DFT results

Task: estimate the r2SCAN meta-GGA result for chalcopyrite cadmium tin phosphide (remark: without LO-TO splitting).
Answer: highest zone-center phonon 345 cm⁻¹

Task: estimate the HSE06 hybrid DFT result for barium orthovanadate (Ba3V2O8) in No. 166 (uniaxial strain ε = -0.75% along [1-100]).
Answer: calculated smallest direct gap 5.557 eV
In experiments on unstrained Ba3V2O8 (R-3m), the band gap is 3.57 eV (powder, UV-vis diffuse reflectance).

Q: What does PET-OMat-S (machine-learned potential) give for In4Al2As3Sb3 in No. 156 (remark: without LO-TO splitting)?
A: The highest zone-center phonon is 295 cm⁻¹.

Q: What does MS2 give for AlIn3PAsSb2 in No. 8 (remark: doubtful: it includes the strain energy of another functional's geometry)?
A: The energy of mixing from In4PAsSb2 and Al4PAsSb2 in the I-42m structure is 2.388 meV/atom.

Q: What does HISS give for tantalum zinc gallium germanide (TaZnGaGe) in No. 119?
A: The lowest optical phonon at the zone centre (negative if imaginary) is 67.59 cm⁻¹.

Task: estimate the DFT (PBEsol) result for AgCuAl2 in Cmme.
Answer: density of states within about 0.2 eV of the Fermi level 0.296 states/eV per atom

Q: What does HSE06 hybrid DFT give for BaSeBr in No. 71 (uniaxially strained by -4.5% along [010], zero transverse strain)?
A: The calculated band gap is 2.37 eV.

Q: What does HSE06+D3 give for MgOCl in No. 12?
A: The calculated band gap is 4.86 eV.

Task: estimate the optB88-vdW result for barium strontium tungsten oxide (Ba2SrWO6) in No. 225.
Answer: volume 16.3 Å³ per atom

Q: What does r2SCAN meta-GGA give for silver aluminum tin sulfide (AgAlSnS4) in No. 82?
A: The volume is 24.2 Å³ per atom.

Task: estimate the r²SCAN+rVV10 result for sodium silver gallium sulfide (NaAgGa2S4) in No. 82.
Answer: volume 21.9 Å³ per atom

Task: estimate the HSE06 hybrid DFT result for strontium hafnium oxide (Sr2HfO4) in No. 55 (under biaxial strain of -1.5% in the (001) plane).
Answer: lattice constant a 5.944 Å, lattice constant b 10.12 Å, lattice constant c 3.379 Å, density 6.829 g/cm³, mean distance to the nearest neighbour 2.197 Å and shortest distance from O to its first shell of neighbours 2.043 Å